Ba1 Ga1 Pd2 (space group No. 194) was studied in LDA, where its electronic DOS in a window of about ±0.2 eV centered on the Fermi energy equals 0.480 states/eV per atom.
The (110) surface of Mn3Fe4 (space group C2/m) (7.6 Å film) was studied in HSE06 (remark: doubtful: the result may owe much to the strain of another method's geometry), where its electronic DOS in a window of about ±0.2 eV centered on the Fermi energy equals 0.357 states/eV per atom and its spin polarization ratio near the Fermi energy equals -37.55 %.
Within r²SCAN, Al1 W1 (space group No. 227) is found to have an electronic DOS in a window of about ±0.2 eV centered on the Fermi energy of 0.190 states/eV per atom and a mean Fermi velocity ⟨vF⟩ of 4.495 10⁵ m/s.
The (10-10) surface of LiC6 (space group P6/mmm) (11.2 Å film) was studied in r²SCAN, where its electronic DOS in a window of about ±0.2 eV centered on the Fermi energy equals 0.266 states/eV per atom.
Within HSE06, rutile MoO2(110) surface (space group No. 136) (slab thickness = 6.9 Å) is found to have an electronic DOS in a window of about ±0.2 eV centered on the Fermi energy of 0.334 states/eV per atom.
Within r²SCAN, eta-AuSn4(100) surface (space group No. 68) (slab thickness = 6.6 Å) (remark: doubtful: the k-mesh, or the interpolation on it, may be too coarse) is found to have an electronic DOS in a window of about ±0.2 eV centered on the Fermi energy of 0.343 states/eV per atom.
Al1 Li2 Pt1(110) surface (space group No. 216) (slab thickness = 6.4 Å) was studied in PBEsol, where its electronic DOS in a window of about ±0.2 eV centered on the Fermi energy equals 0.419 states/eV per atom.
Within HSE06, As1 Ca1 Pt1 (space group No. 187) is found to have an electronic DOS in a window of about ±0.2 eV centered on the Fermi energy of 0.347 states/eV per atom and a mean Fermi velocity ⟨vF⟩ of 8.156 10⁵ m/s.
A (100) film of Fe4 Ge2 Lu1 (with a thickness of about 10 Å) was studied in PBEsol, where its electronic DOS in a window of about ±0.2 eV centered on the Fermi energy equals 0.746 states/eV per atom, its spin polarization ratio near the Fermi energy equals -9.36 % and its largest local spin magnetic moment μ_spin equals 2.138 μB.
Mo2 V7 W2(100) surface (space group No. 12) (slab thickness = 5.4 Å) was studied in HSE03, where its electronic DOS in a window of about ±0.2 eV centered on the Fermi energy equals 0.822 states/eV per atom.
Ag1 Ga2 La2 (space group No. 127) was studied in HSE06, where its electronic DOS in a window of about ±0.2 eV centered on the Fermi energy equals 0.661 states/eV per atom.
Within rev-vdW-DF2, Al1 Ga2 Pd2 (space group No. 164) is found to have an electronic DOS in a window of about ±0.2 eV centered on the Fermi energy of 0.248 states/eV per atom.
Within r²SCAN, B1 Co2 (space group No. 140) is found to have an electronic DOS in a window of about ±0.2 eV centered on the Fermi energy of 0.535 states/eV per atom, a spin polarization ratio near the Fermi energy of -56.96 % and a largest local spin magnetic moment μ_spin of 1.378 μB. When it is measured, the ordered moment is 0.76 μB (tetragonal I4/mcm, for Co, magnetization).
Within HSE06, the (101) surface of Hf4CuGa (space group P4/mcc) (4.0 Å film) is found to have an electronic DOS in a window of about ±0.2 eV centered on the Fermi energy of 0.585 states/eV per atom.
Within HSE06, the (110) surface of Ta4Ru (space group I4/m) (5.1 Å film) is found to have an electronic DOS in a window of about ±0.2 eV centered on the Fermi energy of 1.159 states/eV per atom.
Within HSE06, Hf8 Sn1(101) surface (space group No. 139) (slab thickness = 7.8 Å) is found to have an electronic DOS in a window of about ±0.2 eV centered on the Fermi energy of 0.972 states/eV per atom.
A sheet of Cl1 O1 Ti1 (space group No. 59) (layer count 1) was studied in r2SCAN+D3(BJ), where its electronic DOS in a window of about ±0.2 eV centered on the Fermi energy equals 0.530 states/eV per atom.
Within HSE06, the (110) surface of Sc3PdNi2 (space group P4/mmm) (6.7 Å film) is found to have an electronic DOS in a window of about ±0.2 eV centered on the Fermi energy of 0.558 states/eV per atom.
Within r2SCAN+SOC, C1 Hf1 Nb1 Sn1(11-20) surface (space group No. 164) (slab thickness = 6.5 Å) is found to have an electronic DOS in a window of about ±0.2 eV centered on the Fermi energy of 0.609 states/eV per atom.
Within r²SCAN, a (11-20) film of Au1 In1 Sc1 (around 9 angstroms thick, outermost indium swapped out for gallium) is found to have an electronic DOS in a window of about ±0.2 eV centered on the Fermi energy of 0.897 states/eV per atom.
Fe3 Ti2 Zr1(110) surface (space group No. 123) (slab thickness = 8.4 Å) was studied in PBEsol, where its electronic DOS in a window of about ±0.2 eV centered on the Fermi energy equals 0.905 states/eV per atom, its spin polarization ratio near the Fermi energy equals -35.80 % and its largest local spin magnetic moment μ_spin equals 1.290 μB.
Ca2Pd3 (space group Cmce) was studied in r2SCAN+rVV10, where its electronic DOS in a window of about ±0.2 eV centered on the Fermi energy equals 0.268 states/eV per atom.
Within HSE06, a (110) film of Co1 Mn2 Zn1 (around 8 angstroms thick, outermost zinc swapped out for germanium) is found to have an electronic DOS in a window of about ±0.2 eV centered on the Fermi energy of 0.279 states/eV per atom, a spin polarization ratio near the Fermi energy of -6.10 % and a largest local spin magnetic moment μ_spin of 3.916 μB.
Within HSE06, Ge1 V5(010) surface (space group No. 65) (slab thickness = 12.2 Å) is found to have an electronic DOS in a window of about ±0.2 eV centered on the Fermi energy of 0.588 states/eV per atom.
The (010) surface of ZrNbNiP (space group P21/m) (8.9 Å film) was studied in PBEsol, where its electronic DOS in a window of about ±0.2 eV centered on the Fermi energy equals 0.960 states/eV per atom.
Rh1 Ta1(001) surface (space group No. 10) (slab thickness = 11.3 Å) was studied in r²SCAN, where its electronic DOS in a window of about ±0.2 eV centered on the Fermi energy equals 0.675 states/eV per atom.
Within HSE06, Cr1 Ru2(100) surface (space group No. 12) (slab thickness = 4.6 Å) is found to have an electronic DOS in a window of about ±0.2 eV centered on the Fermi energy of 0.789 states/eV per atom.
Rh5 Ru4 (space group No. 139) was studied in r²SCAN, where its electronic DOS in a window of about ±0.2 eV centered on the Fermi energy equals 0.905 states/eV per atom.
Pd4 W1(10-11) surface (space group No. 166) (slab thickness = 9.5 Å) was studied in r2SCAN+SOC, where its electronic DOS in a window of about ±0.2 eV centered on the Fermi energy equals 1.172 states/eV per atom.
Al2 Sc1(10-10) surface (space group No. 194) (slab thickness = 9.2 Å) was studied in r²SCAN, where its electronic DOS in a window of about ±0.2 eV centered on the Fermi energy equals 0.716 states/eV per atom.
Nb1 S4 Se2 Sn2 (space group No. 12) was studied in HSE06+D3(BJ), where its electronic DOS in a window of about ±0.2 eV centered on the Fermi energy equals 0.165 states/eV per atom.
Within LDA, In5 Sn6(110) surface (space group No. 12) (slab thickness = 10.8 Å) is found to have an electronic DOS in a window of about ±0.2 eV centered on the Fermi energy of 0.441 states/eV per atom.